vdW-DF2 run on Sr2NiCu (P6_3/mmc) finished: atomic volume = 32 Å³ per atom
r²SCAN run on ordered ZnS0.25Se0.75 (Amm2) finished: atomic volume = 22 Å³ per atom
MACE-MPA-0+D3(BJ) (machine-learned potential) run on In5Ga2PSb6 (R3m), -1% biaxial strain in the (0001) plane finished: atomic volume = 31 Å³ per atom
r²SCAN run on Chevrel-phase Mo3Te4, uniaxially strained by +1% along [0001] finished: atomic volume = 27 Å³ per atom [observed: unstrained Mo3Te4 (R-3): volume = 24.94 Å³/atom (293 K, diffraction)]
r²SCAN run on Mg2HgC3N6 (C2/m) finished: atomic volume = 12 Å³ per atom
vdW-DF3-opt1 run on Zr2PtS6 (P-31m) finished: atomic volume = 21 Å³ per atom
GGA-PBEsol run on Nb3Ni4 (I4/mmm) finished: atomic volume = 14 Å³ per atom
r2SCAN+rVV10 run on Ni5In2 (Cccm), -3% biaxial strain in the (001) plane finished: atomic volume = 13 Å³ per atom
r²SCAN run on Sc4C3 (I-43d), +1.5% equibiaxial strain in (001) finished: atomic volume = 14 Å³ per atom
optB88-vdW run on CoNiS3 (R-3) finished: atomic volume = 15 Å³ per atom
MS0 run on Au3PO4 (P-43m) finished: atomic volume = 15 Å³ per atom
r²SCAN run on Pd2Sn3 (P6_3/mmc), -3% equibiaxial strain in (10-10) finished: atomic volume = 21 Å³ per atom
LDA run on PdTe (P63mc) finished: atomic volume = 25 Å³ per atom [observed: PdTe (P63/mmc): volume = 21.17 Å³/atom (diffraction)]
vdW-DF run on IrTeBr (P3m1) finished: atomic volume = 28 Å³ per atom
r²SCAN run on Rh3Sn4 (R-3m) finished: atomic volume = 19 Å³ per atom
r²SCAN run on ordered Sn2.5Si0.5C2 (Cm), P = 16 GPa finished: atomic volume = 15 Å³ per atom
r²SCAN run on WTiSi2 (Pmn21), -3.6% biaxial strain in the (010) plane finished: atomic volume = 14 Å³ per atom
r²SCAN run on Zn4InAlO7 (P63/mmc), -2.4% uniaxial strain along [1-100] finished: atomic volume = 11 Å³ per atom
PET-OMat-S (machine-learned potential) run on Sc2TaPO8 (Cmmm), P = 6 GPa finished: atomic volume = 11 Å³ per atom
GGA-PBEsol run on Ag4CuIn3 (P3m1), +1.6% equibiaxial strain in (11-20) finished: atomic volume = 19 Å³ per atom
MACE-MPA-0 (machine-learned potential) run on Ba2TlNbO6 (I4/m) finished: atomic volume = 16 Å³ per atom
r²SCAN run on Mg4Sn3S7 (Imm2) finished: atomic volume = 21 Å³ per atom
LDA run on BeCu2GeTe4 (I-4) finished: atomic volume = 24 Å³ per atom
PET-MAD-S 1.6+D3(BJ) (machine-learned potential) run on Na3TeF (Pm-3m), +1.5% equibiaxial strain in (001) finished: atomic volume = 20 Å³ per atom